First-principles data

shandite-type Ni3Tl2S2 | PET-OMat, Reuss's bound at 300 K (on a structure that the potential relaxed and DFT didn't) | Reuss bulk modulus at 300 K by a learned potential: 37 GPa
Li3BiSeBr4 (#160) | DFT-HSE06 | computed band gap: 1.92 eV
ZrSi2-type hafnium digermanide | DFT-r2SCAN | phonon-limited resistivity at 300 K along the best direction in r2SCAN: 19.24 μΩ cm | ratio of the highest to the lowest resistivity by direction in r2SCAN: 3.36 | phonon-limited resistivity at 77 K by Ziman's formula in r2SCAN: 4.01 μΩ cm | rise of the phonon-limited resistivity with temperature at 300 K: 0.362 % per K | Drude lifetime of the electrons at 300 K in r2SCAN: 12.4 fs | plasma energy in r2SCAN: 3.91 eV
Sc2PtAu (P4/mmm) | r2SCAN, from the optical spectrum | plasma energy of the free electrons: 5.85 eV
SbAsO4 (#11) | rev-vdW-DF2 | formation energy: -1.34 eV per atom
Ba2N (R-3m) | DFT-r2SCAN | resistivity at 300 K: 71.5 μΩ cm [experiment: resistivity = 160 μΩ cm (293 K, ideal resistivity)]
KAlO2 (I-42d) | DFT-r2SCAN (remark: without LO-TO splitting) | highest zone-center phonon frequency: 862 cm⁻¹
ilmenite-type TiSnO3 (R-3) | r2SCAN+rVV10 with independent particles and HSE06's gap, at long wavelengths | long-wave birefringence by independent particles: 0.141 | long-wave refractive index by independent particles: 2.33
potassium tetrachloropalladate (#123) | r2SCAN+rVV10 | density: 2.76 g/cm³ | cohesive energy: 3.31 eV/atom [experiment: density = 2.67 g/cm³ (flotation)]
KSm2Sb3Se8 (#62) | r2SCAN, of the electrons alone | birefringence: 1.070 | refractive index: 3.637
SrCaSi (#62) | r2SCAN+rVV10 | mean electron effective mass: 0.27 electron masses
Rb2CuSb (Cmcm) | r2SCAN+rVV10 | field gradient Vzz at Cu: -8.45 10²¹ V/m² | asymmetry η of the gradient at Cu: 0.13 | quadrupole resonance frequency of ⁶³Cu: 22.53 MHz | quadrupole coupling of ⁶³Cu: 44.94 MHz